Formula	Space group	Case	Theory	Remark	Result	lab value
tetragonal As1 In3 P2	I-4m2	-	GFN1-xTB (tight binding)	-	shear modulus (VRH average) 20.86 GPa; polycrystalline Young's modulus (Hill) 56.29 GPa; elastic constant C<sub>11</sub> 95.58 GPa; elastic constant C<sub>12</sub> 38.89 GPa; elastic constant C<sub>13</sub> 52.62 GPa; elastic constant C<sub>33</sub> 81.67 GPa	-
tetragonal Ag1 Hf1 Pd1 Zr1	P4mm	-	PET-MAD-S 1.6 (machine-learned potential)	-	shear modulus (VRH average) 46.59 GPa; polycrystalline Young's modulus (Hill) 122.7 GPa; elastic constant C<sub>11</sub> 147.5 GPa; elastic constant C<sub>12</sub> 101.7 GPa; elastic constant C<sub>13</sub> 91.78 GPa; elastic constant C<sub>33</sub> 138.3 GPa	-
tetragonal Mo1 O2 Y2	I4/mmm	-	SevenNet-0 (machine-learned potential)	-	shear modulus (VRH average) 16.09 GPa; polycrystalline Young's modulus (Hill) 44.56 GPa; elastic constant C<sub>11</sub> 145.6 GPa; elastic constant C<sub>12</sub> 95.22 GPa; elastic constant C<sub>13</sub> 23.57 GPa; elastic constant C<sub>33</sub> 73.07 GPa	-
tetragonal ordered Cd<sub>0.5</sub>Hg<sub>0.5</sub>Se	P-4m2	3 + 3 superlattice	r2SCAN	-	shear modulus (VRH average) 14.22 GPa; polycrystalline Young's modulus (Hill) 39.04 GPa; Voigt-Reuss-Hill Poisson ratio ν<sub>VRH</sub> 0.372; longitudinal acoustic velocity (polycrystalline average) 3.238 km/s; v<sub>t</sub> (polycrystal) 1.460 km/s; Θ<sub>D</sub> (elastic) 159.0 K	-
rhombohedral Al2 Bi1 P1	R-3m	-	SevenNet-l3i5 (machine-learned potential)	-	shear modulus (VRH average) 24.69 GPa; polycrystalline Young's modulus (Hill) 65.94 GPa; elastic constant C<sub>11</sub> 100.6 GPa; elastic constant C<sub>12</sub> 46.47 GPa; elastic constant C<sub>13</sub> 50.32 GPa; elastic constant C<sub>33</sub> 106.8 GPa	-
tetragonal ordered ZnS<sub>0.25</sub>Se<sub>0.25</sub>Te<sub>0.5</sub>	I-4	-	Stillinger-Weber (force field)	-	shear modulus (VRH average) 33.37 GPa; polycrystalline Young's modulus (Hill) 88.23 GPa; elastic constant C<sub>11</sub> 113.8 GPa; elastic constant C<sub>12</sub> 62.00 GPa; elastic constant C<sub>13</sub> 67.92 GPa; elastic constant C<sub>33</sub> 121.4 GPa	-
Rb2Al2AsP	P2/m	1 + 1 superlattice	PET-OMat-S+D3(BJ) (machine-learned potential)	-	shear modulus (VRH average) 20.30 GPa; polycrystalline Young's modulus (Hill) 50.27 GPa; Voigt-Reuss-Hill Poisson ratio ν<sub>VRH</sub> 0.238; longitudinal acoustic velocity (polycrystalline average) 4.099 km/s; v<sub>t</sub> (polycrystal) 2.404 km/s; Θ<sub>D</sub> (elastic) 267.6 K	-
tetragonal Fe3 Hf2 Ir1 Ti2	P4mm	2 + 2 superlattice	LDA	doubtful	shear modulus (VRH average) 70.76 GPa; polycrystalline Young's modulus (Hill) 191.6 GPa; maximum phonon frequency at Γ (simulation cell) 346.5 cm⁻¹; Voigt-Reuss-Hill Poisson ratio ν<sub>VRH</sub> 0.354; longitudinal acoustic velocity (polycrystalline average) 5.055 km/s; v<sub>t</sub> (polycrystal) 2.405 km/s	-
cubic Al1 Nb6 Sb1	F4<sub>1</sub>32	2 + 2 superlattice	SevenNet-0 (machine-learned potential)	-	shear modulus (VRH average) 62.39 GPa; polycrystalline Young's modulus (Hill) 167.9 GPa; Voigt-Reuss-Hill Poisson ratio ν<sub>VRH</sub> 0.346; longitudinal acoustic velocity (polycrystalline average) 5.741 km/s; v<sub>t</sub> (polycrystal) 2.788 km/s; Θ<sub>D</sub> (elastic) 354.2 K	-
wurtzite InP	P63mc	-	MACE-MPA-0+D3(BJ) (machine-learned potential)	-	shear modulus (VRH average) 27.95 GPa; polycrystalline Young's modulus (Hill) 73.79 GPa; elastic constant C<sub>11</sub> 109.0 GPa; elastic constant C<sub>12</sub> 59.96 GPa; elastic constant C<sub>13</sub> 39.41 GPa; elastic constant C<sub>33</sub> 119.7 GPa	InP (F-43m): Young's modulus 89 GPa; InP (zincblende, F-43m): shear modulus 36.5 GPa (isotropic polycrystal average)
SnGeS4	P2221	2 + 2 superlattice	MACE-MPA-0 (machine-learned potential)	-	shear modulus (VRH average) 11.74 GPa; polycrystalline Young's modulus (Hill) 28.90 GPa; Voigt-Reuss-Hill Poisson ratio ν<sub>VRH</sub> 0.231; longitudinal acoustic velocity (polycrystalline average) 3.219 km/s; v<sub>t</sub> (polycrystal) 1.903 km/s; Θ<sub>D</sub> (elastic) 208.5 K	-
hexagonal Ba1 Cu1 Sb1	P6<sub>3</sub>/mmc	-	r2SCAN	-	shear modulus (VRH average) 31.73 GPa; polycrystalline Young's modulus (Hill) 78.24 GPa; elastic constant C<sub>11</sub> 100.7 GPa; elastic constant C<sub>12</sub> 28.34 GPa; elastic constant C<sub>13</sub> 28.48 GPa; elastic constant C<sub>33</sub> 72.38 GPa	-
MnCoZn2	P4/mmm	-	MACE-MPA-0 (machine-learned potential)	-	shear modulus (VRH average) 53.26 GPa; polycrystalline Young's modulus (Hill) 142.1 GPa; elastic constant C<sub>11</sub> 178.0 GPa; elastic constant C<sub>12</sub> 145.5 GPa; elastic constant C<sub>13</sub> 116.9 GPa; elastic constant C<sub>33</sub> 175.1 GPa	-
Hf2Ti2In	Pmmm	1 + 1 superlattice	PET-OMat-S (machine-learned potential)	-	shear modulus (VRH average) 38.09 GPa; polycrystalline Young's modulus (Hill) 101.2 GPa; Voigt-Reuss-Hill Poisson ratio ν<sub>VRH</sub> 0.328; longitudinal acoustic velocity (polycrystalline average) 4.000 km/s; v<sub>t</sub> (polycrystal) 2.024 km/s; Θ<sub>D</sub> (elastic) 247.7 K	-
W2Pd4CdAu	R-3m	1 + 1 superlattice	PET-OMAD-S (machine-learned potential)	-	shear modulus (VRH average) 48.86 GPa; polycrystalline Young's modulus (Hill) 135.1 GPa; elastic constant C<sub>11</sub> 271.0 GPa; elastic constant C<sub>12</sub> 191.4 GPa; elastic constant C<sub>13</sub> 123.2 GPa; elastic constant C<sub>33</sub> 306.2 GPa	-
cubic Au1 Pd2 Sn1	Fm-3m	-	PET-MAD-S 1.6 (machine-learned potential)	-	shear modulus (VRH average) 15.72 GPa; polycrystalline Young's modulus (Hill) 45.26 GPa; elastic constant C<sub>11</sub> 126.4 GPa; elastic constant C<sub>12</sub> 124.6 GPa; elastic constant C<sub>44</sub> 48.19 GPa; Voigt-Reuss-Hill Poisson ratio ν<sub>VRH</sub> 0.440	-
rhombohedral Cr3 Sn2 V3	R32	1 + 1 superlattice	SevenNet-0 (machine-learned potential)	-	shear modulus (VRH average) 31.78 GPa; polycrystalline Young's modulus (Hill) 89.40 GPa; maximum phonon frequency at Γ (simulation cell) 248.6 cm⁻¹; Voigt-Reuss-Hill Poisson ratio ν<sub>VRH</sub> 0.407; longitudinal acoustic velocity (polycrystalline average) 5.058 km/s; v<sub>t</sub> (polycrystal) 2.005 km/s	-
Hg2OTe	I-42d	-	SevenNet-l3i5 (machine-learned potential)	doubtful: it relaxed to a cell whose proportions differ from the given one's by over 8%	shear modulus (VRH average) 5.47 GPa; polycrystalline Young's modulus (Hill) 15.93 GPa; elastic constant C<sub>11</sub> 86.25 GPa; elastic constant C<sub>12</sub> 71.63 GPa; elastic constant C<sub>13</sub> 62.49 GPa; elastic constant C<sub>33</sub> 56.32 GPa	-
rhombohedral ordered PbSe<sub>0.5</sub>S<sub>0.5</sub>	R-3m	1 + 1 superlattice	r2SCAN	-	shear modulus (VRH average) 30.69 GPa; polycrystalline Young's modulus (Hill) 77.56 GPa; Voigt-Reuss-Hill Poisson ratio ν<sub>VRH</sub> 0.264; longitudinal acoustic velocity (polycrystalline average) 3.506 km/s; v<sub>t</sub> (polycrystal) 1.986 km/s; Θ<sub>D</sub> (elastic) 216.4 K	-
V3Mo3RhGa	R-3	2 + 2 superlattice	PET-OMat-S (machine-learned potential)	-	shear modulus (VRH average) 84.78 GPa; polycrystalline Young's modulus (Hill) 223.3 GPa; Voigt-Reuss-Hill Poisson ratio ν<sub>VRH</sub> 0.317; longitudinal acoustic velocity (polycrystalline average) 6.004 km/s; v<sub>t</sub> (polycrystal) 3.109 km/s; Θ<sub>D</sub> (elastic) 424.8 K	-
NbMoAs2	Pc	2 + 2 superlattice	PET-MAD-S 1.6 (machine-learned potential)	-	shear modulus (VRH average) 93.89 GPa; polycrystalline Young's modulus (Hill) 235.8 GPa; Voigt-Reuss-Hill Poisson ratio ν<sub>VRH</sub> 0.256; longitudinal acoustic velocity (polycrystalline average) 5.856 km/s; v<sub>t</sub> (polycrystal) 3.355 km/s; Θ<sub>D</sub> (elastic) 432.8 K	-
orthorhombic B2 C1 Ni1 Pt1 Y1	Cmmm	2 + 2 superlattice	MACE-MPA-0 (machine-learned potential)	-	shear modulus (VRH average) 73.89 GPa; polycrystalline Young's modulus (Hill) 194.9 GPa; Voigt-Reuss-Hill Poisson ratio ν<sub>VRH</sub> 0.319; longitudinal acoustic velocity (polycrystalline average) 5.650 km/s; v<sub>t</sub> (polycrystal) 2.912 km/s; Θ<sub>D</sub> (elastic) 424.6 K	-
monoclinic Ag1 Cd1 Cu1 S2 Se2 Sn1	C2	1 + 1 superlattice	MACE-MPA-0 (machine-learned potential)	-	shear modulus (VRH average) 14.70 GPa; polycrystalline Young's modulus (Hill) 39.98 GPa; maximum phonon frequency at Γ (simulation cell) 277.8 cm⁻¹; Voigt-Reuss-Hill Poisson ratio ν<sub>VRH</sub> 0.360; longitudinal acoustic velocity (polycrystalline average) 3.618 km/s; v<sub>t</sub> (polycrystal) 1.691 km/s	-
monoclinic In2 Sn3 Sr2	C2/m	-	SevenNet-l3i5 (machine-learned potential)	-	shear modulus (VRH average) 8.02 GPa; polycrystalline Young's modulus (Hill) 22.15 GPa; Voigt-Reuss-Hill Poisson ratio ν<sub>VRH</sub> 0.380; longitudinal acoustic velocity (polycrystalline average) 2.666 km/s; v<sub>t</sub> (polycrystal) 1.173 km/s; Θ<sub>D</sub> (elastic) 125.6 K	-
BaSrSn2N4	I-4	1 + 1 superlattice	PET-OMat-S (machine-learned potential)	-	shear modulus (VRH average) 32.80 GPa; polycrystalline Young's modulus (Hill) 86.57 GPa; maximum phonon frequency at Γ (simulation cell) 624.8 cm⁻¹; Voigt-Reuss-Hill Poisson ratio ν<sub>VRH</sub> 0.320; longitudinal acoustic velocity (polycrystalline average) 4.606 km/s; v<sub>t</sub> (polycrystal) 2.372 km/s	-
tetragonal ordered Mg<sub>0.5</sub>Zn<sub>0.5</sub>O	P4/nmm	2 + 2 superlattice	rigid-ion Morse (force field)	-	shear modulus (VRH average) 106.5 GPa; polycrystalline Young's modulus (Hill) 266.4 GPa; Voigt-Reuss-Hill Poisson ratio ν<sub>VRH</sub> 0.251; longitudinal acoustic velocity (polycrystalline average) 7.673 km/s; v<sub>t</sub> (polycrystal) 4.426 km/s; Θ<sub>D</sub> (elastic) 695.9 K	-
monoclinic ordered AlSiSb<sub>0.5</sub>P<sub>0.5</sub>	Pc	2 + 2 superlattice	PET-MAD-S 1.6 (machine-learned potential)	-	shear modulus (VRH average) 41.48 GPa; polycrystalline Young's modulus (Hill) 104.0 GPa; Voigt-Reuss-Hill Poisson ratio ν<sub>VRH</sub> 0.254; empirical Vickers hardness estimate 6.264 GPa; longitudinal acoustic velocity (polycrystalline average) 6.326 km/s; v<sub>t</sub> (polycrystal) 3.633 km/s	-
hexagonal B1 C1 Ru2	P-6m2	1 + 1 superlattice	MACE-MPA-0 (machine-learned potential)	-	shear modulus (VRH average) 144.9 GPa; polycrystalline Young's modulus (Hill) 387.4 GPa; elastic constant C<sub>11</sub> 606.6 GPa; elastic constant C<sub>12</sub> 288.7 GPa; elastic constant C<sub>13</sub> 258.2 GPa; elastic constant C<sub>33</sub> 740.8 GPa	-
monoclinic Ni2 Pt2 Ti1	P2/m	1 + 1 superlattice	EAM (force field)	-	shear modulus (VRH average) 52.90 GPa; polycrystalline Young's modulus (Hill) 145.2 GPa; Voigt-Reuss-Hill Poisson ratio ν<sub>VRH</sub> 0.373; longitudinal acoustic velocity (polycrystalline average) 4.372 km/s; v<sub>t</sub> (polycrystal) 1.969 km/s; Θ<sub>D</sub> (elastic) 277.5 K	-
Ga2Al2P3Sb	P3m1	-	MACE-MPA-0 (machine-learned potential)	-	shear modulus (VRH average) 35.41 GPa; polycrystalline Young's modulus (Hill) 92.10 GPa; elastic constant C<sub>11</sub> 119.3 GPa; elastic constant C<sub>12</sub> 52.89 GPa; elastic constant C<sub>13</sub> 49.58 GPa; elastic constant C<sub>33</sub> 152.4 GPa	-
trigonal ordered Al<sub>0.5</sub>Ga<sub>0.5</sub>N	P3m1	1 + 1 superlattice	PET-MAD-S 1.6 (machine-learned potential)	-	shear modulus (VRH average) 118.0 GPa; polycrystalline Young's modulus (Hill) 294.5 GPa; Voigt-Reuss-Hill Poisson ratio ν<sub>VRH</sub> 0.248; empirical Vickers hardness estimate 17.81 GPa; longitudinal acoustic velocity (polycrystalline average) 8.612 km/s; v<sub>t</sub> (polycrystal) 4.984 km/s	-
zinc-blende HgSe	F-43m	-	r2SCAN	-	shear modulus (VRH average) 13.71 GPa; polycrystalline Young's modulus (Hill) 37.68 GPa; elastic constant C<sub>11</sub> 59.39 GPa; elastic constant C<sub>12</sub> 45.18 GPa; elastic constant C<sub>44</sub> 21.24 GPa; Voigt-Reuss-Hill Poisson ratio ν<sub>VRH</sub> 0.374	shear modulus 14.8 GPa (isotropic average of measured elastic constants), C11 69 GPa (0 K, 10 MHz ultrasonic pulse-echo), C12 44 GPa (300 K), C44 22.7 GPa (zinc blende, 292 K, ultrasound), Poisson's ratio 0.361 (isotropic average of measured elastic constants)